Calculated properties

fcc Co
functional: PBEsol
volume per atom: 11 A^3/atom
experimental value: volume 11.13 Å³/atom (291 K, diffraction)

InAl3P3As [Amm2, No. 38]
functional: PBEsol
volume per atom: 22 A^3/atom

Ga3AsSb2 [I-4m2, No. 119]
functional: r2SCAN
volume per atom: 27 A^3/atom

w-BN [P63mc]
functional: PBE
volume per atom: 6 A^3/atom
experimental value: BN (F-43m): volume 5.91 Å³/atom (diffraction)

Al4InYN6 [Cm, No. 8]
functional: PBE
volume per atom: 12 A^3/atom

VTi5C6 [C2/m, No. 12]
functional: PET-OMat-S (machine-learned potential)
volume per atom: 10 A^3/atom

chalcopyrite ZnSiP2 [I-42d, No. 122]
functional: PBE
volume per atom: 19 A^3/atom

Pt6GeGaSi [P-6]
functional: PET-MAD-S 1.6 (machine-learned potential)
volume per atom: 15 A^3/atom

CoFe [C2/m]
functional: MEAM (force field)
volume per atom: 11 A^3/atom
experimental value: CoFe (Pm-3m): volume 11.66 Å³/atom (diffraction)

Zn2Pb6Se3Te5 [Amm2, No. 38]
functional: AM05
volume per atom: 30 A^3/atom

GaCsSe3 [P21/c, No. 14]
functional: PBE
volume per atom: 36 A^3/atom
experimental value: volume 32.34 Å³/atom (diffraction)

GaSc2LaO6 [R3, No. 146]
functional: PBEsol
volume per atom: 12 A^3/atom

PtAu3Ag [P1]
functional: EAM (force field)
volume per atom: 16 A^3/atom

Pd2Ag3LiH4 [Amm2, No. 38]
functional: PET-MAD-S 1.6 (machine-learned potential)
volume per atom: 11 A^3/atom

InGa2Sb3 [Imm2]
functional: PBEsol
volume per atom: 30 A^3/atom

Mo6AlPt [Pm-3]
functional: LDA
volume per atom: 15 A^3/atom

hexagonal antiperovskite Ba3BiN
functional: PBEsol
volume per atom: 33 A^3/atom

Ge2SeS [Pm, No. 6]
functional: rVV10
volume per atom: 23 A^3/atom

Al2Ga3In3N8 [Cm, No. 8]
functional: GFN1-xTB (tight binding)
volume per atom: 14 A^3/atom

ZnTe
functional: PBE
volume per atom: 30 A^3/atom
experimental value: volume 28.08 Å³/atom (diffraction)

Pt4Se4TeS3 [P3m1, No. 156]
functional: PBE+D3(BJ)
volume per atom: 20 A^3/atom

V3Ta2CN4 [I4/mmm, No. 139]
functional: PBEsol
volume per atom: 9 A^3/atom

Na4O12I3Br [R3]
functional: PBEsol
volume per atom: 15 A^3/atom

ZnCdMg2O4 [P3m1, No. 156]
functional: MACE-MPA-0 (machine-learned potential)
volume per atom: 13 A^3/atom